{"formula": "PbSi4CGe4", "sg": "R3m, No. 160", "xc": "GGA-PBEsol", "atomic volume [Å³ per atom]": 20.4}
{"formula": "ZrSiO4", "sg": "F-43m, No. 216", "xc": "HSE", "calculated lowest direct bandgap [eV]": 6.393}
{"formula": "MgZnO2", "sg": "Pmmn", "xc": "GGA-PBEsol", "lowest optical phonon frequency at Γ (imaginary shown as negative) [cm⁻¹]": 132.2, "average ε_∞": 4.100}
{"formula": "VNF", "sg": "Cmmm, No. 65", "xc": "MACE-MPA-0 (machine-learned potential)", "remark": "not the ground state", "bulk modulus [GPa]": 186}
{"formula": "PtPd2NiSi4", "sg": "Pm, No. 6", "case": "1.5 GPa", "xc": "GGA-PBEsol", "atomic volume [Å³ per atom]": 13.9}
{"formula": "Mg2TiSn3O10", "sg": "Cm, No. 8", "case": "under biaxial strain of +2.25% in the (001) plane", "xc": "rigid-ion Morse (force field)", "atomic volume [Å³ per atom]": 13.0}
{"formula": "HfVSe4", "sg": "Pc, No. 7", "xc": "GGA-PBEsol", "E_form [eV per atom]": -0.83}
{"formula": "rutile WO2", "sg": "P42/mnm", "experimental value": "WO2 (P21/c): volume = 11.09 Å³/atom (diffraction)", "xc": "r²SCAN", "atomic volume [Å³ per atom]": 11.1}
{"formula": "MgCdTe2", "sg": "P-4m2", "case": "-1.2% uniaxial strain along [001]", "xc": "PBE+D3(BJ)", "lowest optical phonon frequency at Γ (imaginary shown as negative) [cm⁻¹]": 37.02}
{"formula": "Ba2CuWO6", "sg": "I4/mmm, No. 139", "experimental value": "Ba2CuWO6 (I4/m): volume = 13.37 Å³/atom (diffraction)", "xc": "GGA-PBEsol", "atomic volume [Å³ per atom]": 13.3}
{"formula": "Cu2GaAlO4", "sg": "P-3m1", "case": "+2.4% biaxial strain in the (10-10) plane", "xc": "GGA-PBEsol", "lowest optical phonon frequency at Γ (imaginary shown as negative) [cm⁻¹]": 70.02}
{"formula": "Li3AgB4C4", "sg": "P2/m, No. 10", "xc": "PET-MAD-S 1.6 (machine-learned potential)", "atomic volume [Å³ per atom]": 8.4}